DFT results

crystal  symmetry  system  functional  remark  result  measured
(312)-oriented V6CoSi surface  Pm-3, no. 200  nonmagnetic calculation  r2SCAN meta-GGA  -  surface energy 2.89 J/m2  -
MgGa2SiN4  I-42m, no. 121  -  HSE06+D3  -  energy of formation -0.99 eV/atom  -
CaZn2As2  P-3m1  -  derived from a search for surface states (r²SCAN)  may differ on a face or cut of like energy  share of the crystal's semilocal gap that the face keeps 100 %  -
LaAu2Al2  P4/nmm, no. 129  -  r2SCAN meta-GGA  -  net moment 0.00 μB/atom  -
Y2ZnGe3  Pnma, no. 62  -  r2SCAN meta-GGA  -  volume 20.9 Å³/atom  -
1T-CrTe2  -  -  rev-vdW-DF2  the magnetic order is undecided  net moment 0.81 μB/atom  saturation moment per atom = 0.5667 μB
NbAs  P-6m2  -  r2SCAN meta-GGA  with most of the surface rearranged  elongation of the equilibrium shape 1.3; flatness of the equilibrium shape 1; share of the equilibrium shape on its main form of face 57 %; mean surface energy of the equilibrium shape 1.863 J/m²; formation energy of a 5 nm particle -0.528 eV per atom; sphericity of the equilibrium shape 0.95  -
Mg5SeS4  R-3m, no. 166  -  r2SCAN meta-GGA  -  density 3.01 g/cm³; energy above competing phases 11 meV/atom; cohesive energy 3.92 eV/atom  -
(101)-oriented Zn8Ge4Si4P15N surface  P1, no. 1  -  r2SCAN meta-GGA  may be polar  surface energy 1.05 J/m2  -
Zn4Se3S  P-43m, no. 215  -  HSE06 hybrid DFT  -  calculated band gap 2.51 eV  -
Mn3GaC  Pm-3m, no. 221  -  r²SCAN+rVV10  -  surface energy of the lowest termination of the easiest face 1.63 J/m²; work function of the lowest termination of the easiest face 4.38 eV  -
Ti6C5  C2/m, no. 12  -  r²SCAN+rVV10  -  calculated band gap 0.00 eV  -
Sr3Cu8Sn4  P63mc, no. 186  -  DFT (PBEsol)  -  bulk modulus 72 GPa  -
CaPdF4  I4/mcm, no. 140  -  r2SCAN meta-GGA  -  bulk modulus 86 GPa  -
Sc3AgN  Imma, no. 74  -  r2SCAN meta-GGA  -  volume 17.1 Å³/atom  -
zinc blende AlAs  F-43m, no. 216  -  the study of doping limits (r²SCAN, against HSE06's band edges)  -  n-type doping limit below the conduction-band bottom -0.57 eV; p-type doping limit above the valence-band top -0.33 eV  -